At the r²SCAN level, lanthanum iridium carbide (LaIrC2) in Cmcm shows a volume of 14 Å³/atom.

According to HSE, Pb5SSe2Te2 in R3m has a volume of 31 Å³/atom.

According to GGA-PBEsol, 15R-silicon carbide (under 15 GPa) has a volume of 10 Å³/atom. Measurements on SiC (P3m1) at ambient pressure find a volume of 10.34 Å³/atom (diffraction).

According to HISS, intermetallic LaYBi2 in C2/m has a volume of 34 Å³/atom.

According to optPBE-vdW, BaAgGaGe2 in I-4m2 has a volume of 24 Å³/atom.

According to PET-MAD-S 1.6 (machine-learned potential), intermetallic Sc3ZnIn2 in P4/mmm has a volume of 21 Å³/atom.

According to PET-MAD-S 1.6 (machine-learned potential), intermetallic ZrAu2Al in Fm-3m has a volume of 18 Å³/atom.

At the GGA-PBEsol level, intermetallic IrRhPt10 in I4/mmm shows a volume of 15 Å³/atom.

According to MS1, Al4PAs2Sb in Pmm2 has a volume of 24 Å³/atom.

According to HSE, BaSrBi2O2Se3 in Cm has a volume of 26 Å³/atom.

According to MACE-MPA-0 (machine-learned potential), titanium vanadium silicide (Ti2VSi2) in P4/mbm (+1% [110] uniaxial strain) has a volume of 15 Å³/atom.

At the GFN1-xTB (tight binding) level, In4N3Sb in R3m (remark: doubtful: this method may have relaxed the cell to another structure than the given one) shows a volume of 19 Å³/atom.

At the r²SCAN level, yttrium cobalt ruthenium phosphide (Y2CoRu3P4) in C222 shows a volume of 15 Å³/atom.

At the GGA-PBEsol level, Zn2Cd4Te5Se in Cm shows a volume of 31 Å³/atom.

According to GGA-PBEsol, ordered AlP0.8Sb0.2 in I-4 ((001) in-plane biaxial strain of -4.5%) has a volume of 21 Å³/atom.

At the PET-OMAD-S (machine-learned potential) level, strontium magnesium copper germanide (SrMgCu2Ge2) in P-3m1 shows a volume of 18 Å³/atom.